* WMoS₂Se₂ (P3m1, #156), +1.5% biaxial strain in the (0001) plane, other dimensions held: PBE+D3(BJ) (remark: doubtful) electron effective mass 0.62 m_e
* Y₃Si₂I (P3̄m1, #164): PBEsol volume 26.2 Å³/atom
* chalcopyrite MgSiN₂, -1% uniaxial strain along [001]: HSE06@PBE theoretical band gap 4.81 eV [measured: unstrained MgSiN2 (wurtzite-type superstructure, orthorhombic, Pna21): band gap 5.6 eV (powder, X-ray absorption and emission spectroscopy)]
* 2H-WSe₂ (P6₃/mmc, #194): PET-MAD-S 1.6+D3(BJ) (machine-learned potential) volume 20.8 Å³/atom [measured: volume 20.26 Å³/atom (diffraction)]
* CrMoO₆ (P4mm, #99): SevenNet-l3i5 (machine-learned potential) (remark: without LO-TO splitting) highest zone-center phonon 1080 cm-1
* 2H-AlN: PET-MAD-S 1.6 (machine-learned potential) (remark: without LO-TO splitting) highest zone-center phonon 733 cm-1 [measured: AlN (F-43m): highest zone-centre phonon 646 cm⁻¹ (film, infrared spectroscopic ellipsometry)]
* Ga₃Al₃N₃As₂P (P31m, #157): PET-OMat-S (machine-learned potential) (remark: without LO-TO splitting) highest zone-center phonon 646 cm-1
* TiCrSn (Pnma): PBE magnetic moment 0.06 μB/atom
* Sn₃GeO₈ (Cm, #8): PBEsol density 5.941 g/cm³, mean distance to the nearest neighbour 1.979 Å, lattice constant a 10.70 Å, lattice constant b 3.962 Å, lattice constant c 7.877 Å, β of the conventional cell 111.3 °
* Ba₂FeNbO₆ (P4/mmm, #123), P4/mmm order with 67% unlike pairs: r2SCAN lattice constant a 4.072 Å, lattice constant c 8.113 Å, density 6.413 g/cm³, mean distance to the nearest neighbour 2.172 Å
* Janus SnSSe (P3m1), at 4 GPa: HSE06 theoretical band gap 0.97 eV [measured: SnSSe (alloy, P-3m1): band gap 1.59 eV (nanostructure, diffuse reflectance)]
* AsGaAlSb3 (Imm2): PBEsol density of states within about 0.2 eV of the Fermi level 0.251 states/eV per atom
* W2Mo (Fmmm), -1.5% uniaxial strain along [100]: PBE longest distance from W to its first shell of neighbours 2.751 Å, mean transverse strain 0.416 %
* Hf₂Zr₂TiN₅ (R3̄m, #166), +1% biaxial strain in the (0001) plane: PBEsol volume 11.3 Å³/atom
* Pb2ZrTiO6 (Pmm2), -1.5% biaxial strain in the (001) plane: PBE (remark: doubtful) electron effective mass 1.09 m_e
* Hf2NbTiO8 (P-42m), -0.75% biaxial strain in the (001) plane: PBEsol (remark: doubtful: the cells may be in different spin or electronic states, so their differences needn't come from the stated change) density 8.359 g/cm³, mean distance to the nearest neighbour 1.957 Å